DFT results

DFT (PBEsol) predicts that TiCo2Ni intermetallic [P4/mmm, no. 123] (remark: without LO-TO splitting) has a top zone-centre optical mode of 287 cm⁻¹.

MACE-MPA-0+D3(BJ) (machine-learned potential) gives Sb4S5 [P21] (remark: doubtful: it relaxed to a cell whose proportions differ from the given one's by over 8%; without LO-TO splitting) a top zone-centre optical mode of 334 cm⁻¹.

DFT (PBEsol) predicts that ScLaPt2Al2 intermetallic [P-3m1, no. 164] (remark: without LO-TO splitting) has a top zone-centre optical mode of 331 cm⁻¹.

Experimentally, ZnS (F-43m) has a highest zone-centre phonon of 277 cm⁻¹ (Raman scattering at room temperature). DFT (PBEsol) gives 6H-ZnS [P63mc] (remark: without LO-TO splitting) a top zone-centre optical mode of 338 cm⁻¹.

r2SCAN meta-GGA predicts that RbHS [Cmcm, no. 63] (at 1.5 gigapascals) (remark: without LO-TO splitting) has a top zone-centre optical mode of 2637 cm⁻¹.

In experiments on unstrained Pb0.5Sn0.5Te (alloy, cubic rocksalt, Fm-3m), the highest zone-centre phonon is 29.04 cm⁻¹ (5 K, inelastic neutron scattering). r2SCAN meta-GGA gives lead tin telluride (PbSnTe2) [R3m, no. 160] (-1.2% uniaxial deformation along [1-100]) (remark: without LO-TO splitting) a top zone-centre optical mode of 140 cm⁻¹.

r2SCAN meta-GGA gives ZrZnCoAl intermetallic [F-43m, no. 216] (remark: without LO-TO splitting) a top zone-centre optical mode of 278 cm⁻¹.

r2SCAN meta-GGA gives lanthanum oxide (La4O) [Pm-3m, no. 221] (-2.4% (110) biaxial strain, out-of-plane dimension fixed) (remark: without LO-TO splitting) a top zone-centre optical mode of 296 cm⁻¹.

As measured, CdTe (F-43m) at ambient pressure has a highest zone-centre phonon of 141 cm⁻¹ (Raman scattering). PET-OMAD-S (machine-learned potential) gives wurtzite CdTe [P63mc] (at 8 GPa) (remark: without LO-TO splitting) a top zone-centre optical mode of 188 cm⁻¹.

EAM (force field) predicts that CoAuNi [I4mm] (remark: without LO-TO splitting) has a top zone-centre optical mode of 235 cm⁻¹.

DFT-LDA gives HfOHI [R-3m, no. 166] (remark: without LO-TO splitting) a top zone-centre optical mode of 1328 cm⁻¹.

r2SCAN meta-GGA predicts that lanthanum carbide (La5C) [R-3m, no. 166] (remark: without LO-TO splitting) has a top zone-centre optical mode of 340 cm⁻¹.

GAM predicts that hafnium molybdenum nickel silicide (HfMoNiSi2) [I-4m2, no. 119] (remark: without LO-TO splitting) has a top zone-centre optical mode of 599 cm⁻¹.

r2SCAN meta-GGA gives Al4AsSbBi2 [P2/m] (at 0.5 GPa) (remark: without LO-TO splitting) a top zone-centre optical mode of 276 cm⁻¹.

SevenNet-l3i5 (machine-learned potential) predicts that ScIn3S6 [R3] (remark: without LO-TO splitting) has a top zone-centre optical mode of 315 cm⁻¹.

DFT (PBEsol) gives Al4NP3 [Amm2, no. 38] (at 8 gigapascals) (remark: without LO-TO splitting) a top zone-centre optical mode of 612 cm⁻¹.

r2SCAN meta-GGA predicts that ordered Mg0.25Zn0.75Te [P-43m, no. 215] (+3% (110) biaxial strain) (remark: without LO-TO splitting) has a top zone-centre optical mode of 254 cm⁻¹.

r2SCAN meta-GGA predicts that silver thallium indium iodide (Ag2TlInI4) [P2/m, no. 10] (remark: without LO-TO splitting) has a top zone-centre optical mode of 94 cm⁻¹.

r²SCAN+D3(BJ) gives Pt5S3Se5Te2 [P3m1, no. 156] (-3% (0001) biaxial strain) (remark: without LO-TO splitting) a top zone-centre optical mode of 324 cm⁻¹.

DFT (PBEsol) gives HfGeO4 [C2221, no. 20] (remark: without LO-TO splitting) a top zone-centre optical mode of 1019 cm⁻¹.

PET-OMAD-S (machine-learned potential) predicts that B2 CoGa [Pm-3m, no. 221] (remark: without LO-TO splitting) has a top zone-centre optical mode of 237 cm⁻¹.

HISS gives YPt2Pd intermetallic [P4/mmm, no. 123] (remark: without LO-TO splitting) a top zone-centre optical mode of 193 cm⁻¹.

PET-OMat-S (machine-learned potential) predicts that MgZrIrIn intermetallic [F-43m, no. 216] (remark: without LO-TO splitting) has a top zone-centre optical mode of 280 cm⁻¹.

rev-vdW-DF2 predicts that TiSTe [P63mc, no. 186] (remark: without LO-TO splitting) has a top zone-centre optical mode of 346 cm⁻¹.

r2SCAN meta-GGA gives V2Sn [I4/mmm] (at 3 GPa) (remark: without LO-TO splitting) a top zone-centre optical mode of 270 cm⁻¹.

DFT (PBEsol) predicts that Ag3NbSe3Te [R3m, no. 160] (remark: without LO-TO splitting) has a top zone-centre optical mode of 283 cm⁻¹.

MACE-MPA-0 (machine-learned potential) predicts that BeHg4Se5 [I-4] (remark: without LO-TO splitting) has a top zone-centre optical mode of 433 cm⁻¹.

HSE06 hybrid DFT predicts that nickel gallium silicide (Ni2Ga2Si) [P-3m1, no. 164] (remark: without LO-TO splitting) has a top zone-centre optical mode of 328 cm⁻¹.

r2SCAN meta-GGA predicts that InAl4AsSb4 [R3m, no. 160] (in the GaAl4AsSb4 lattice) (remark: without LO-TO splitting) has a top zone-centre optical mode of 374 cm⁻¹.

HSE06 hybrid DFT predicts that Ni2As2O7 [C2/m] (at 15 GPa) (remark: without LO-TO splitting) has a top zone-centre optical mode of 1134 cm⁻¹.

DFT (PBEsol) predicts that GeS2 [I-42d, no. 122] (-1.5% (001) biaxial strain) (remark: without LO-TO splitting) has a top zone-centre optical mode of 402 cm⁻¹.

DFT (PBEsol) gives CsRbAu2Br2F4 [Cm, no. 8] (in the CsRbAu2Cl2F4 lattice) (remark: without LO-TO splitting) a top zone-centre optical mode of 576 cm⁻¹.